r²SCAN run on Mg2Zn2S3Te (space group Amm2), at 3 GPa finished: average volume per atom = 22.3 Å^3/atom
SevenNet-l3i5 (machine-learned potential) run on Hf2TaAlC4 (space group Pmmm) finished: average volume per atom = 11.6 Å^3/atom
HSE run on Rb2Cs2Zn4AsP3 (space group Cm) finished: average volume per atom = 28.3 Å^3/atom
HSE run on Hf8Ag2CuNi (space group I4/mmm) finished: average volume per atom = 19.6 Å^3/atom
HISS run on Y3SeS2 (space group P-3m1) finished: average volume per atom = 21.7 Å^3/atom
PET-MAD-S 1.6 (machine-learned potential) run on Si7C (space group Pmm2), -2.4% uniaxial strain along [100] finished: average volume per atom = 17.0 Å^3/atom
vdW-DF3-opt2 run on PbCdBr2I2 (space group C2/m) finished: average volume per atom = 35.6 Å^3/atom
PET-OMat-S (machine-learned potential) run on CdZn4Se2Te3 (space group R3m), -2% uniaxial strain along [1-100] finished: average volume per atom = 28.2 Å^3/atom
GGA-PBEsol run on ZrTiAs2 (space group P-3m1) finished: average volume per atom = 18.4 Å^3/atom
r²SCAN run on InAlB2P4 (space group Pmm2) finished: average volume per atom = 16.8 Å^3/atom
HSE run on Na3O4F (space group I4/mmm) finished: average volume per atom = 12.1 Å^3/atom
GAM run on HgZn8 (space group I4/mmm) finished: average volume per atom = 16.9 Å^3/atom
PET-MAD-S 1.6 (machine-learned potential) run on TiSiTa2C4 (space group P2/m) finished: average volume per atom = 10.4 Å^3/atom
r²SCAN+D3(BJ) run on H2Cl3 (space group Fdd2) finished: average volume per atom = 18.4 Å^3/atom
r²SCAN run on BaIn2Ga2 (space group I4/mmm), +3.6% biaxial strain parallel to (110) finished: average volume per atom = 27.2 Å^3/atom
r²SCAN run on Sc2In3YN6 (space group C2/m) finished: average volume per atom = 12.5 Å^3/atom
r²SCAN run on ZnAu (space group P-3m1), SL with (m, n) = (3, 3) finished: average volume per atom = 16.0 Å^3/atom [measured: ZnAu (Pm-3m): volume 15.48 Å³/atom (diffraction)]
vdW-DF3-opt1 run on LiBaBi (space group P4/nmm) finished: average volume per atom = 31.5 Å^3/atom
GGA-PBEsol run on La3CoAl3Si2 (space group P-62m) finished: average volume per atom = 20.8 Å^3/atom
vdW-DF2 run on SnSe2 (space group R3m) (remark: doubtful: it relaxed to a cell whose proportions differ from the given one's by over 8%) finished: average volume per atom = 30.0 Å^3/atom [measured: SnSe2 (P-3m1): volume 25.74 Å³/atom (diffraction)]
HISS run on VNi6Bi (space group P4/mmm), -3% biaxial strain in the (001) plane finished: average volume per atom = 11.7 Å^3/atom
LDA run on SnGe4 (space group R3m), external pressure of 1.5 GPa finished: average volume per atom = 23.5 Å^3/atom
r²SCAN run on Mg6AlGe (space group P4/mmm) finished: average volume per atom = 20.1 Å^3/atom
HSE run on Ba2CuZn (space group R3m) finished: average volume per atom = 39.2 Å^3/atom